First-principles data

Within PBE+D3(BJ), ZrSeTe (P63mc) is found to have a heat of formation of -0.99 eV/atom.
Experiment gives MnNi2Sn (Fm-3m) a formation enthalpy of -118.8 kJ/mol, or -0.3078 eV/atom (298 K, direct reaction calorimetry). L21 MnNi$_2$Sn was studied in PBEsol, where its heat of formation equals -0.18 eV/atom.
Within PBEsol, CrFeCo6Si8 (R3) is found to have a heat of formation of -0.63 eV/atom.
Within LDA, Ag$_3$Co$_3$Sn$_2$ (R3m) (FM ordering) (remark: doubtful: it includes the strain energy of another functional's geometry) is found to have a heat of formation of 0.22 eV/atom.